Computed values

DFT-HSE06 gives Sn replacing In (next to 1 In and 3 S) in monoclinic In3GaTeS3 (Pm) (8.33% Sn) a theoretical largest energy gap near the Fermi level of 1.387 eV and a theoretical highest occupied to lowest unoccupied eigenvalue gap of 0.000 eV.

DFT-HSE06 predicts that Hf substituting for Mg in wolframite-type MgMoO4 (P2/c) (1 in 4) has a theoretical largest energy gap near the Fermi level of 2.219 eV, a theoretical highest occupied to lowest unoccupied eigenvalue gap of 1.238 eV, a net μ_spin per cell of 2 μB and a largest atomic spin magnetic moment of 0.573 μB. Measurements on undoped MgMoO4 (C2/m) find a band gap of 4.97 eV (single crystal, optical absorption edge).

DFT (LDA) gives Rh replacing Cu in β-CuCNS (P63mc) (25% Rh) a theoretical largest energy gap near the Fermi level of 0.769 eV and a theoretical highest occupied to lowest unoccupied eigenvalue gap of 0.000 eV. Experiment gives undoped CuCNS (P63mc) a band gap of 3.6 eV.

DFT-HSE06 gives Ge replacing B in monoclinic SrYBS4 (P21/m) (1 in 4) a theoretical largest energy gap near the Fermi level of 2.271 eV and a theoretical highest occupied to lowest unoccupied eigenvalue gap of 0.000 eV.

HISS predicts that a neutral Sn vacancy (site 1 of 3) in In2Sn3S7 (P21/m) (48-atom cell) (remark: doubtful) has a theoretical largest energy gap near the Fermi level of 0.710 eV.

HISS gives Cd replacing Ga (site 2 of 2) in orthorhombic InGa4Te7 (Pmn21) (1 in 8) (remark: doubtful) a theoretical largest energy gap near the Fermi level of 0.604 eV.

DFT-HSE06 gives In substituting for Ge (next to 2 Ge and 2 Si) in GeSi2 (Fmmm) (1 in 12) a theoretical largest energy gap near the Fermi level of 0.262 eV and a theoretical highest occupied to lowest unoccupied eigenvalue gap of 0.000 eV.

r2SCAN+D3(BJ)-ATM predicts that triclinic Ga2B2P3Sb (P1) has a theoretical largest energy gap near the Fermi level of 0.682 eV and a theoretical highest occupied to lowest unoccupied eigenvalue gap of 0.682 eV.

TPSS gives a neutral O monovacancy (3-fold site) in orthorhombic NaAgN2O4 (Fdd2) (32-atom cell) (remark: doubtful) a theoretical largest energy gap near the Fermi level of 0.980 eV.

DFT-PBEsol predicts that BaSiO3 (R-3m) has a theoretical largest energy gap near the Fermi level of 3.650 eV and a theoretical highest occupied to lowest unoccupied eigenvalue gap of 3.650 eV.

WC gives rhombohedral Cd7S6Se (R3m) a theoretical largest energy gap near the Fermi level of 0.575 eV and a theoretical highest occupied to lowest unoccupied eigenvalue gap of 0.575 eV.

TASK gives monoclinic tungsten trioxide (P21/c) a theoretical largest energy gap near the Fermi level of 2.487 eV and a theoretical highest occupied to lowest unoccupied eigenvalue gap of 2.487 eV. In experiments on WO3 (P21/c), the band gap is 2.6 eV (n-type).